First-principles data

According to SevenNet-l3i5 (machine-learned potential), PtPdSi (F-43m) has a VRH shear modulus G of 36.58 GPa, a Young's modulus (Voigt–Reuss–Hill average) of 103.6 GPa, an elastic stiffness c11 of 265.5 GPa, an elastic stiffness c12 of 175.8 GPa, an elastic stiffness c44 of 31.90 GPa and a Voigt-Reuss-Hill Poisson ratio ν_VRH of 0.416. At the MACE-MPA-0 (machine-learned potential) level, Cd7SnS4Se4 (Cmmm) shows a VRH shear modulus G of 27.56 GPa, a Young's modulus (Voigt–Reuss–Hill average) of 71.85 GPa, a Voigt-Reuss-Hill Poisson ratio ν_VRH of 0.303, a longitudinal sound speed in the polycrystalline material of 3.980 km s⁻¹, a polycrystalline transverse sound velocity of 2.114 km s⁻¹ and a Debye temperature derived from elastic moduli of 248.3 K. At the MACE-MPA-0 (machine-learned potential) level, Ni2Si (Fm-3m) shows a VRH shear modulus G of 49.97 GPa, a Young's modulus (Voigt–Reuss–Hill average) of 135.4 GPa, an elastic stiffness c11 of 216.9 GPa, an elastic stiffness c12 of 125.0 GPa and an elastic stiffness c44 of 52.86 GPa. In the lab, Ni2Si (Pnma) shows a Young's modulus of 160.88 GPa. At the r2SCAN+D3(BJ) level, GaSe (P-6m2) shows a VRH shear modulus G of 19.66 GPa, a Young's modulus (Voigt–Reuss–Hill average) of 48.72 GPa and an energy per atom referenced to the R3m structure of 0.19 meV per atom. At the MACE-MPA-0 (machine-learned potential) level, B1 YS shows a VRH shear modulus G of 47.90 GPa, a Young's modulus (Voigt–Reuss–Hill average) of 122.0 GPa, an elastic stiffness c11 of 216.8 GPa, an elastic stiffness c12 of 26.31 GPa, an elastic stiffness c44 of 29.07 GPa and a Voigt-Reuss-Hill Poisson ratio ν_VRH of 0.274. Experiment gives YS (Fm-3m) a shear modulus of 48.88 GPa (NaCl type, polycrystal), a Young's modulus of 125.5 GPa (single crystal, isotropic average of ultrasonic single-crystal elastic constants), a C11 of 250 GPa, a C12 of 20 GPa, a C44 of 30 GPa and a Poisson's ratio of 0.284 (NaCl type, polycrystal). At the PET-OMat-S (machine-learned potential) level, Ag6InSn (Pmm2) shows a VRH shear modulus G of 15.06 GPa, a Young's modulus (Voigt–Reuss–Hill average) of 42.16 GPa, a Voigt-Reuss-Hill Poisson ratio ν_VRH of 0.400, a longitudinal sound speed in the polycrystalline material of 3.123 km s⁻¹, a polycrystalline transverse sound velocity of 1.276 km s⁻¹ and a Debye temperature derived from elastic moduli of 159.1 K. At the GFN1-xTB (tight binding) level, Ga3PAs2 (Imm2) shows a VRH shear modulus G of 32.22 GPa, a Young's modulus (Voigt–Reuss–Hill average) of 82.06 GPa, a Voigt-Reuss-Hill Poisson ratio ν_VRH of 0.273, an empirically estimated Vickers hardness of 4.866 GPa, a longitudinal sound speed in the polycrystalline material of 4.737 km s⁻¹ and a polycrystalline transverse sound velocity of 2.646 km s⁻¹. At the MACE-MPA-0 (machine-learned potential) level, GaTaC2 (R3m) shows a VRH shear modulus G of 57.75 GPa, a Young's modulus (Voigt–Reuss–Hill average) of 153.8 GPa, an elastic stiffness c11 of 258.5 GPa, an elastic stiffness c12 of 107.0 GPa, an elastic stiffness c13 of 108.5 GPa and an elastic stiffness c33 of 208.7 GPa. At the DFT (PBEsol) level, BaPbO2 (R-3m) shows a VRH shear modulus G of 15.88 GPa, a Young's modulus (Voigt–Reuss–Hill average) of 42.70 GPa, an elastic stiffness c11 of 53.22 GPa, an elastic stiffness c12 of 23.98 GPa, an elastic stiffness c13 of 38.58 GPa and an elastic stiffness c33 of 166.4 GPa. According to PET-OMAD-S (machine-learned potential), MgCd2 (Fd-3m) (on the lattice of MgZn2) has a VRH shear modulus G of 69.67 GPa, a Young's modulus (Voigt–Reuss–Hill average) of 189.1 GPa, an elastic stiffness c11 of 277.9 GPa, an elastic stiffness c12 of 190.9 GPa, an elastic stiffness c44 of 95.52 GPa and a Voigt-Reuss-Hill Poisson ratio ν_VRH of 0.357. At the DFT (PBE) level, CdGeTi2O6 (R3) shows a VRH shear modulus G of 30.83 GPa, a Young's modulus (Voigt–Reuss–Hill average) of 84.44 GPa, an elastic stiffness c11 of 214.4 GPa, an elastic stiffness c12 of 108.0 GPa and an elastic stiffness c13 of 73.91 GPa. According to MACE-MPA-0 (machine-learned potential), TaO (Pm-3m) has a VRH shear modulus G of 93.63 GPa, a Young's modulus (Voigt–Reuss–Hill average) of 247.2 GPa, an elastic stiffness c11 of 369.4 GPa, an elastic stiffness c12 of 159.3 GPa, an elastic stiffness c44 of 86.70 GPa and a Voigt-Reuss-Hill Poisson ratio ν_VRH of 0.320.